Calculated properties

r2SCAN meta-GGA predicts that PbAuBa (P-6m2) has a volume of 31.7 Å³/atom.

r2SCAN meta-GGA predicts that ZnLa2BaS5 (I4/mcm) has a volume of 24.4 Å³/atom. In experiments on it, the volume is 24.20 Å³/atom (diffraction).

r2SCAN meta-GGA predicts that tetragonal Cu3YBa2O6 (P4/mmm) has a volume of 14.7 Å³/atom. In the lab, it shows a volume of 14.75 Å³/atom (diffraction).

r2SCAN+rVV10 gives NaH2P3O6F6 (Pbcn) a volume of 13.3 Å³/atom.

DFT (PBE) predicts that Al4Pt2Ir2Sm3 (Immm) has a volume of 19.5 Å³/atom.

r2SCAN+rVV10 predicts that Th2AsI2 (R-3m) has a volume of 33.9 Å³/atom.

r2SCAN meta-GGA gives FeZn3S4 (P-4m2) a volume of 19.5 Å³/atom.

DFT (PBE) gives Mg2Tb2Ca (I4/mmm) a volume of 29.8 Å³/atom.

r2SCAN+rVV10 gives NbTiFe5O12 (R3) a volume of 10.7 Å³/atom.

r2SCAN+D3 predicts that Gd2CaTe2S2 (R-3m) has a volume of 28.2 Å³/atom.

r2SCAN meta-GGA predicts that Ni3Fe2Y (Cmmm) has a volume of 14.0 Å³/atom.

r2SCAN meta-GGA predicts that AlLuSrO4 (I4mm) has a volume of 11.6 Å³/atom.

r2SCAN meta-GGA gives Ir3OsNa2B4 (C2) (spin-restricted) a volume of 14.3 Å³/atom.

r2SCAN+rVV10 predicts that PdRb2Se2 (Immm) has a volume of 28.8 Å³/atom.

r2SCAN+rVV10 predicts that HgBrF (P4/nmm) has a volume of 19.4 Å³/atom.

r2SCAN meta-GGA gives MnLiS2 (Pnnm) a volume of 16.3 Å³/atom.

DFT (PBE) predicts that TaRbF6 (P312) has a volume of 23.4 Å³/atom.

DFT (PBE) gives CoHf2 (Fddd) (spin-restricted) a volume of 18.0 Å³/atom.

r2SCAN+U+rVV10 predicts that Ni7O8 (P4/mmm) has a volume of 9.3 Å³/atom.

r2SCAN+rVV10 predicts that HfSrF6 (R-3m) has a volume of 13.8 Å³/atom. When HfSrF6 (P21/c) is measured, the volume is 15.94 Å³/atom (293 K, diffraction).

r2SCAN+D4 predicts that Sb2OCl8 (P1) has a volume of 27.2 Å³/atom.

DFT (PBE) gives Fe5Y (P6/mmm) a volume of 14.2 Å³/atom. As measured, it has a volume of 13.90 Å³/atom (diffraction).

r2SCAN meta-GGA gives AuPd3S4 (P42/m) a volume of 17.9 Å³/atom.

vdW-DF-cx gives CuI (Pmm2) a volume of 26.2 Å³/atom. Experimentally, CuI (F-43m) has a volume of 27.74 Å³/atom (diffraction).